DFT (r2SCAN) gives a vanadium atom occupying a Fe lattice site (site 1 of 2) in h-ferrosoferric oxide [No. 63] (substituted fraction x = 1/18) (remark: not the ground state) a unit-cell parameter a of 2.878 Å, a unit cell dimension b of 9.694 Å, a c-axis length of 9.793 Å, an average distance from the dopant site to its 6 nearest neighbors of 2.108 Å and an atomic volume change ΔΩ/Ω0 of -0.245 %.

hybrid DFT (HSE06) predicts that a Bi atom occupying a Ta lattice site (BiTa) in B-tantalum(V) oxide (substituted fraction x = 1/8) has a unit-cell parameter a of 12.90 Å, a unit cell dimension b of 4.890 Å, a c-axis length of 5.555 Å, an average distance from the dopant site to its 6 nearest neighbors of 2.072 Å and an atomic volume change ΔΩ/Ω0 of 1.326 %.

DFT (r2SCAN) gives a Ca atom occupying a Rb lattice site (CaRb) in tetragonal OsRbCsO4 [No. 82] (substituted fraction x = 1/4) a unit-cell parameter a of 6.502 Å, a c-axis length of 8.456 Å, an average distance from the dopant site to its 4 nearest neighbors of 2.268 Å and an atomic volume change ΔΩ/Ω0 of -5.007 %.

DFT (r2SCAN) gives a Fe atom occupying a Cu lattice site (FeCu) (14-fold site) in monoclinic Al6Cu2RuW [No. 5] (substituted fraction x = 1/6) a unit-cell parameter a of 4.267 Å, a unit cell dimension b of 15.04 Å, a c-axis length of 4.339 Å, an average distance from the dopant site to its 14 nearest neighbors of 2.773 Å and an atomic volume change ΔΩ/Ω0 of -0.457 %.

DFT (r2SCAN) gives orthorhombic BiAu2In [No. 59] a unit-cell parameter a of 4.445 Å, a unit cell dimension b of 5.558 Å and a c-axis length of 7.783 Å.

hybrid DFT (HSE06) predicts that rhombohedral gold oxychloride [No. 148] has a unit-cell parameter a of 13.73 Å and a c-axis length of 6.483 Å. As measured, it has a = 13.624, c = 6.376 Å (diffraction).

DFT (r2SCAN) predicts that rhombohedral Al3AgTi2 [No. 166] has a unit-cell parameter a of 5.231 Å and a c-axis length of 12.34 Å.

DFT (r2SCAN) gives monoclinic AlGa7N5As3 [No. 8] a unit-cell parameter a of 23.88 Å, a unit cell dimension b of 3.457 Å and a c-axis length of 6.005 Å.

DFT (r2SCAN) predicts that monoclinic Al2Cu4Zr3 [No. 12] has a unit-cell parameter a of 9.879 Å, a unit cell dimension b of 4.177 Å, a c-axis length of 7.991 Å, a mass density of 6.526 g/cm³, a ⟨dNN⟩ of 2.540 Å and a β angle of the conventional unit cell of 116.1 °.

DFT (r2SCAN) gives a P atom occupying an Al lattice site (PAl) in delafossite copper(I) aluminate [No. 166] (substituted fraction x = 1/16) a unit-cell parameter a of 2.862 Å, a c-axis length of 16.99 Å, an average distance from the dopant site to its 6 nearest neighbors of 2.028 Å and an atomic volume change ΔΩ/Ω0 of 1.522 %.

DFT (r2SCAN) predicts that an As atom occupying an Ir lattice site (As_Ir) in Cu3Au-type Ir3V (16.7% As substitution) has a unit-cell parameter a of 3.838 Å, an average distance from the dopant site to its 12 nearest neighbors of 2.714 Å and an atomic volume change ΔΩ/Ω0 of 2.256 %.

DFT (r2SCAN) predicts that trigonal GaMnVC [No. 164] has a unit-cell parameter a of 2.903 Å and a c-axis length of 12.66 Å.

DFT (r2SCAN) predicts that F substituting for S (site 2 of 6) in Hg2Zn5S6Te [R3m] (1 in 18) has a unit-cell parameter a of 3.962 Å, a c-axis length of 70.24 Å and an atomic volume change ΔΩ/Ω0 of 0.866 %.

DFT (r2SCAN) gives V substituting for W in W4MoO12 [I4/mmm] (1 in 8) a unit-cell parameter a of 7.553 Å, a c-axis length of 7.214 Å, an average distance from the dopant site to its 6 nearest neighbors of 1.951 Å and an atomic volume change ΔΩ/Ω0 of -1.015 %.

r2SCAN+D3(BJ) predicts that As substituting for S (next to 2 Mo and 1 W) in W2TiMoS8 [Pmm2] (1 in 32) has a unit-cell parameter a of 3.204 Å, a unit cell dimension b of 12.17 Å, a c-axis length of 5.594 Å, an average distance from the dopant site to its 3 nearest neighbors of 2.529 Å and an atomic volume change ΔΩ/Ω0 of 0.241 %.

DFT (r2SCAN) gives hexagonal Au15Pt [No. 187] a unit-cell parameter a of 5.726 Å and a c-axis length of 9.818 Å.